DFT results

1. RuNi4Si10 (No. 71): DFT-PBE density 4.979 g/cm³, mean distance to the nearest neighbour 2.350 Å, lattice constant a 3.861 Å, lattice constant b 5.481 Å, lattice constant c 19.44 Å, mean distance from the Ru site to its 8 nearest neighbours 2.433 Å
2. A15 Ti3Au, (001) plane strained biaxially by +0.8%: DFT-r2SCAN density 8.498 g/cm³, mean distance to the nearest neighbour 2.620 Å, shortest distance from Ti to its first shell of neighbours 2.530 Å, longest distance from Ti to its first shell of neighbours 3.135 Å, strain normal to the (001) plane -0.540 %
3. Mo3InS3 (P63/m): DFT (LDA) density 6.412 g/cm³, mean distance to the nearest neighbour 2.531 Å, lattice constant a 8.229 Å, lattice constant c 4.406 Å, mean distance from the S site to its 4 nearest neighbours 2.494 Å
4. Rh3Se8 (R-3): DFT-PBEsol density 7.453 g/cm³, mean distance to the nearest neighbour 2.455 Å, lattice constant a 8.462 Å, lattice constant c 10.14 Å, mean distance from the Rh site to its 6 nearest neighbours 2.480 Å [experiment: a = 8.489, c = 10.199 Å (diffraction)]
5. Sr2ZrHfO6 (No. 87): DFT-PBEsol density 6.609 g/cm³, mean distance to the nearest neighbour 2.173 Å, lattice constant a 5.726 Å, lattice constant c 8.291 Å, shortest distance from Zr to another atom 2.083 Å
6. CdHgTe2 (P-4m2): DFT-PBEsol density 6.853 g/cm³, mean distance to the nearest neighbour 2.815 Å, lattice constant a 4.604 Å, lattice constant c 6.495 Å, mean distance from the Te site to its 4 nearest neighbours 2.817 Å
7. NbAg (No. 187): DFT-PBEsol density 9.807 g/cm³, mean distance to the nearest neighbour 2.811 Å, lattice constant a 2.811 Å, lattice constant c 4.969 Å, mean distance from the Ag site to its 12 nearest neighbours 2.889 Å
8. BiAlO3 (R-3c): DFT-r2SCAN density 8.772 g/cm³, mean distance to the nearest neighbour 2.004 Å, lattice constant a 5.361 Å, lattice constant c 12.96 Å, mean distance from the Bi site to its 3 nearest neighbours 2.372 Å [experiment: BiAlO3 (perovskite, R3c): density 8.201 g/cm³ (from unit-cell volume)]